1. WCrN₂ (#156), on the lattice of WMoN2: r²SCAN (remark: doubtful) avg. Fermi velocity vF 3.914 10⁵ m/s
2. Mg₂PdZn (#123), -0.5% uniaxial strain along [001]: LDA (remark: doubtful) avg. Fermi velocity vF 9.867 10⁵ m/s
3. Au (#229): PBEsol avg. Fermi velocity vF 14.02 10⁵ m/s, elastic stiffness c11 166.4 GPa, elastic stiffness c12 176.4 GPa, elastic stiffness c44 70.98 GPa
4. Y₂RhZn (#123), -1.5% biaxial strain in the (001) plane: PBE (remark: doubtful) avg. Fermi velocity vF 3.766 10⁵ m/s
5. ZrN (#194): r²SCAN (remark: doubtful) avg. Fermi velocity vF 4.736 10⁵ m/s
6. TiSe2 (P-3m1), on the lattice of SnSe2: optB88-vdW avg. Fermi velocity vF 1.757 10⁵ m/s
7. Na₃Sb (#25): WC (remark: doubtful) avg. Fermi velocity vF 6.681 10⁵ m/s
8. HgSb3 (Pm-3m), on the lattice of HgBi3: PBE (remark: doubtful) avg. Fermi velocity vF 5.091 10⁵ m/s
9. Al (Fm-3m): r2SCAN+rVV10 (remark: doubtful) avg. Fermi velocity vF 15.29 10⁵ m/s
10. Sn (#65): PBE avg. Fermi velocity vF 13.07 10⁵ m/s
11. NaBiTe₂ (#123): LAK avg. Fermi velocity vF 3.377 10⁵ m/s
12. Nb₂CN (#156), +3% biaxial strain in the (0001) plane, other dimensions held: PBE (remark: doubtful) avg. Fermi velocity vF 3.463 10⁵ m/s
13. Co₂PBr (#187), -1.5% biaxial strain in the (0001) plane, other dimensions held: PBE avg. Fermi velocity vF 2.157 10⁵ m/s, elastic strain energy 5.814 meV/atom, mean in-plane stress (negative in compression) -4.338 GPa
14. moncheite (PtTe₂): PBEsol (remark: doubtful) avg. Fermi velocity vF 5.398 10⁵ m/s
15. AlCu (#166), -0.5% biaxial strain in the (10-10) plane: LDA (remark: doubtful) avg. Fermi velocity vF 7.819 10⁵ m/s
16. hcp Pd (P63/mmc): PBEsol (remark: doubtful) avg. Fermi velocity vF 2.319 10⁵ m/s
17. MoSiC₂ (#156): PBEsol avg. Fermi velocity vF 3.669 10⁵ m/s
18. CaHoPd₂ (#225): PBEsol (remark: not the ground state) avg. Fermi velocity vF 1.014 10⁵ m/s, spin polarization near EF -84.41 %, max. atomic spin moment ms 3.539 μB
19. GaAs (#194): rev-vdW-DF2 avg. Fermi velocity vF 3.970 10⁵ m/s
20. δ′-NbN (#194): PBE (remark: doubtful) avg. Fermi velocity vF 4.496 10⁵ m/s
21. CoZnO₂ (#166), started as C2/m: PBE avg. Fermi velocity vF 1.197 10⁵ m/s, spin polarization near EF -99.84 %, max. atomic spin moment ms 2.565 μB, energy relative to the P3m1 phase 110.2 meV/atom
22. RuPt₂Ni (#123), -3.6% uniaxial strain along [110]: PBE (remark: doubtful) avg. Fermi velocity vF 2.710 10⁵ m/s
23. α-Zr (#194), +3% biaxial strain in the (10-10) plane: PBE (remark: doubtful) avg. Fermi velocity vF 2.829 10⁵ m/s, elastic strain energy 18.97 meV/atom
24. MnCoPtNi (#47): PBE (remark: doubtful) avg. Fermi velocity vF 2.619 10⁵ m/s
25. HfZrN₂ (#187), +1.5% biaxial strain in the (10-10) plane: vdW-DF-C09 (remark: doubtful) avg. Fermi velocity vF 4.768 10⁵ m/s
26. AgScOSe (#25), at 2 GPa: PBE+D3(BJ) (remark: doubtful) avg. Fermi velocity vF 5.024 10⁵ m/s
27. FeCoPdNi (#47), -3% biaxial strain in the (100) plane: PBEsol (remark: doubtful) avg. Fermi velocity vF 3.368 10⁵ m/s
28. hcp Mg, at 6 GPa: revTPSS avg. Fermi velocity vF 9.752 10⁵ m/s
29. L12 Ag₃In: LDA avg. Fermi velocity vF 12.48 10⁵ m/s, GH 29.69 GPa, Young's modulus E in the Hill approximation 82.30 GPa, elastic stiffness c11 138.4 GPa, elastic stiffness c12 111.4 GPa, elastic stiffness c44 49.89 GPa [lab value: Ag3In (alloy, P63/mmc): Young's modulus = 82.3 GPa (303 K, nanoindentation)]
30. TiO (P42/mmc), at 10 GPa: PBE avg. Fermi velocity vF 2.148 10⁵ m/s
31. Au₃Cd (#221), at 3 GPa: AM05 (remark: doubtful) avg. Fermi velocity vF 11.02 10⁵ m/s
32. SiGe (#194): PBEsol avg. Fermi velocity vF 11.60 10⁵ m/s